Computed values

compound; symmetry; system; method; remark; result; expt.
MgAl; No. 166; cell parameters taken from InAl; RPBE; -; "density of states N(E) averaged over approximately EF ± 0.2 eV 0.441 states/eV per atom; avg. Fermi velocity vF 11.56 10⁵ m/s"; -
BiTeF; P63mc; -; PBEsol+D3(BJ); -; conduction-band effective mass 0.25 m0; -
LaAg; Pm-3m; on the lattice of LaHg; GGA-PBE; -; "mean nearest-neighbour (NN) spacing 3.393 Å; Ag-site bond length averaged over the 8 nearest neighbours 3.393 Å"; -
BaFeO3; No. 221; -; r2SCAN meta-GGA; -; "density of states N(E) averaged over approximately EF ± 0.2 eV 0.119 states/eV per atom; spin polarization near the Fermi level 81.16 %; max. atomic spin moment ms 3.288 μ_B"; -
ordered AlTe0.5Se0.5; No. 160; -; HSE03; -; calculated direct band gap 1.859 eV; -
Ag3Bi2SbS6; P-3m1; at 1.5 GPa; DFT-LDA; -; mean atomic volume 20.2 Å^3/atom; -
NbTiN2; No. 123; cell parameters taken from HfTiN2; SevenNet-0 (machine-learned potential); -; bulk modulus 262 GPa; -
Cs2SbNbO6; P4/mmm; -; GGA-PBE; -; mean atomic volume 14.4 Å^3/atom; -
Cd3BiNAs2; P-6m2; -; PET-OMat-S (machine-learned potential); -; formation energy from the elements 0.29 eV atom⁻¹; -
Li2GeTeO6; R3; -1.5% biaxial strain in the (11-20) plane; DFT-LDA; -; conduction-band effective mass 0.56 m0; -
Na5LiF6; No. 12; [100] axis strained uniaxially by -1.5%; r2SCAN meta-GGA; -; calculated Eg 7.20 eV; -
δ-YH2; No. 225; -; optB88-vdW; -; mean atomic volume 11.5 Å^3/atom; volume 11.71 Å³/atom (diffraction)
Li2HfWO6; No. 5; [001] axis strained uniaxially by -1.6%; CHGNet 0.3.0 (machine-learned potential); -; "elastic strain energy 0.747 meV/atom; σ (uniaxial, tension positive) -1.179 GPa"; -
ordered Ta0.5Nb0.5P; No. 44; (010) biaxial strain, ε∥ = +1%, ε⊥ = 0; PET-OMat-S (machine-learned potential); -; lowest optical-branch frequency at the BZ center (negative for an imaginary mode) 152.0 cm-1; -
ZnSiN2; No. 160; (0001) biaxial strain, ε = +1.2%; GGA-PBEsol; -; "lattice parameter a 3.095 Å; lattice parameter c 15.40 Å; mass per unit volume 4.737 g/cm³; mean nearest-neighbour (NN) spacing 1.787 Å; minimum first-shell coordination distance d_min of Zn 1.939 Å; longest Zn–X distance (X = first-shell neighbor) 2.098 Å"; -
InAlB2N4; P3m1; -; rev-vdW-DF2; -; density of states N(E) averaged over approximately EF ± 0.2 eV 0.058 states/eV per atom; -
γ′-Fe4C; Pm-3m; spins ferromagnetic; SCAN; -; "density of states N(E) averaged over approximately EF ± 0.4 eV 0.743 states/eV per atom; spin polarization near the Fermi level -57.16 %; max. atomic spin moment ms 3.098 μ_B"; -
Ti6GaAlC2; P4/mmm; -; GGA-PBEsol; without LO-TO splitting; highest-frequency Γ mode without LO–TO splitting 716 cm-1; -
ordered Hf0.25Zr0.25Ti0.5O2; No. 8; -; r2SCAN meta-GGA; -; formation energy from the elements -3.51 eV atom⁻¹; -
YSc2N3; Cmcm; -1.5% uniaxial strain along [010]; HSE06 hybrid DFT; -; calculated Eg 1.54 eV; -
KI; Pm-3m; +2.4% biaxial strain in the (110) plane, other dimensions held; GW (G0W0 from LDA); -; calculated direct band gap 5.458 eV; unstrained KI (Fm-3m): band gap 6.3 eV
Zr2TiSiO8; No. 65; -; MACE-MPA-0 (machine-learned potential); without LO-TO splitting; highest-frequency Γ mode without LO–TO splitting 771 cm-1; -
ordered Ge1.5Si1.5N4; No. 159; (0001) biaxial strain, ε = +3%; GGA-PBEsol; doubtful; hole effective mass mh* harmonically averaged over directions 1.266 m0; -
LiCdCoF6; No. 163; FM spin arrangement; GGA-PBE; -; "lattice parameter a 5.166 Å; lattice parameter c 9.703 Å; mass per unit volume 4.328 g/cm³; mean nearest-neighbour (NN) spacing 1.988 Å"; LiCdCoF6 (LiCaAlF6 type, P-31c): a = 5.086 Å